Computed values

Crystal & Symmetry & expt. & Method & Volume [Å³/atom] \\
\hline
Zn3TeS2 & Imm2 & - & HSE06 & 22.7 \\
A7 Sb & - & volume = 30.21 Å³/atom (299 K, diffraction) & r2SCAN+rVV10 & 30.6 \\
Ge1 Ir2 Tb2 & C2/c & - & r2SCAN & 20.1 \\
Nb4 Ru1 & R-3m & - & r2SCAN & 17.0 \\
SrPd6Ga4 & P-6m2 & - & r2SCAN+rVV10 & 16.5 \\
BiNiO(AsO4) & P21/c & BiNiO(AsO4) (P-1): volume = 12.98 Å³/atom (diffraction) & r2SCAN+U & 13.5 \\
Ce1 Ge1 Ir1 & Pnma & volume = 19.52 Å³/atom (diffraction) & r2SCAN & 19.7 \\
In2 Se2 Sr1 Te2 & Cccm & - & r2SCAN+rVV10 & 32.6 \\
In1 N2 Zr4 & Cmcm & - & r2SCAN & 16.6 \\
O1 Sc3 Zr1 & P4/mmm & - & r2SCAN & 18.9 \\
Ag1 O33 Pb27 Ti2 & P1 & - & r2SCAN+rVV10 & 18.1 \\
ordered Hf0.0625Zr0.9375O2 & I-42m & - & r2SCAN & 11.3 \\
Cs1 S3 Sn1 & P-1 & - & r2SCAN & 32.4 \\
Cs1 S8 Ti4 & R-3m & - & r2SCAN & 27.3 \\
N4 Y1 Zr5 & C2/m & - & r2SCANh & 15.1 \\
ordered Cd0.25Zn0.75Se & I-42m & - & r2SCAN+rVV10 & 23.8 \\